DFT results

Crystal, Symmetry, System, Method, Remark, Result, experimental value
Zr2TiVN4, R3m, "Cr substituting for V, 1 in 4", DFT-r2SCAN, "doubtful: the cells may be in different spin or electronic states, so their differences needn't come from the stated change", density of states within about 0.4 eV of the Fermi energy 0.403 states/eV per atom, -
rutile SnO2, P4_2/mnm, "Li_Sn, sublattice concentration 1/8", SCAN+rVV10, doubtful, total spin magnetic moment of the cell 3 Bohr magnetons; maximum atom-resolved spin moment 0.413 Bohr magnetons, -
V3WCr, C2/m, "(001) surface, 17.5 Å film", N12, -, density of states within about 0.2 eV of the Fermi energy 1.070 states/eV per atom, -
Ga4CdO7, C2/c, "neutral v_Ga (site 2 of 2), 24 atoms/cell", DFT-HSE06, -, mean outward NN displacement Δr around the defect 0.212 Å; maximum change in position of a host atom 0.535 Å, -
brownmillerite Al2Ca2O5, -, "Rh_Al (4-fold site), sublattice concentration 1/8", r2SCAN+D3(BJ)-ATM, -, theoretical width of the largest electronic gap close to E_F 2.078 eV; theoretical gap between the highest occupied and lowest unoccupied levels 0.637 eV, -
chalcopyrite GaCuS2, -, "Hf_Cu, sublattice concentration 1/8", SCAN, "doubtful: the moment doesn't fit the electron count, so bands are partly filled on this k-mesh", theoretical width of the largest electronic gap close to E_F 0.789 eV; theoretical gap between the highest occupied and lowest unoccupied levels 0.000 eV, undoped GaCuS2 (I-42d): band gap 2.43 eV
ordered SnS1.6Se0.4, P-3m1, -, r2SCAN+D3(BJ), -, lattice parameter a 3.693 Å; lattice constant c 30.02 Å, -
Pt2Mo2TiTa3, I4mm, -, DFT-PBEsol, -, density of states within about 0.4 eV of the Fermi energy 0.757 states/eV per atom; maximum zone-centre phonon frequency ω_max of the modelled cell 258.8 cm-1, -
WTaS3Se, Pm, "isolated sheet, layer number N = 1", rVV10, -, cleavage energy E_cl 0.48 J/m², -
GaYSe2(11-20) surface, R-3m, 8.1 Å thin film, DFT-HSE06, -, theoretical lowest direct bandgap 2.067 eV, -
AlCu2Ni, I4/mmm, -, DFT-HSE06, -, second-order elastic constant C33 191.4 GPa; second-order elastic constant C44 72.38 GPa; Voigt-Reuss-Hill Poisson ratio ν_VRH 0.358, -
Ba2MgSi2O7, P-421m, -, DFT-HSE06, -, lattice parameter a 8.213 Å; lattice constant c 5.426 Å, "a = 8.204, c = 5.406 Å (single crystal, single-crystal X-ray diffraction)"
AlGa5P5Sb, Pmm2, "neutral v_Ga (site 2 of 5), 24 atoms/cell", AM05, doubtful, total spin magnetic moment of the cell 0.183 Bohr magnetons; maximum atom-resolved spin moment 0.040 Bohr magnetons, -
Cu4Pt3, C2/m, -, DFT-PBEsol, -, lowest optical phonon frequency at Γ (imaginary shown as negative) 76.65 cm-1, -
Ga2In2S3Se, Cm, -, HSE06+D3, -, lattice parameter a 16.55 Å; b 3.763 Å; lattice constant c 6.534 Å; ρ 4.481 g/cc; avg. NN distance r_NN 2.386 Å; angle between the a and c axes of the conventional cell 97.41 degrees, -
BaCaCdSb2, Cmc21, "neutral Cd interstitial, 30-atom cell, from the pure elements", BLYP, doubtful: it includes the strain energy of another functional's geometry, formation energy 1.54 eV, -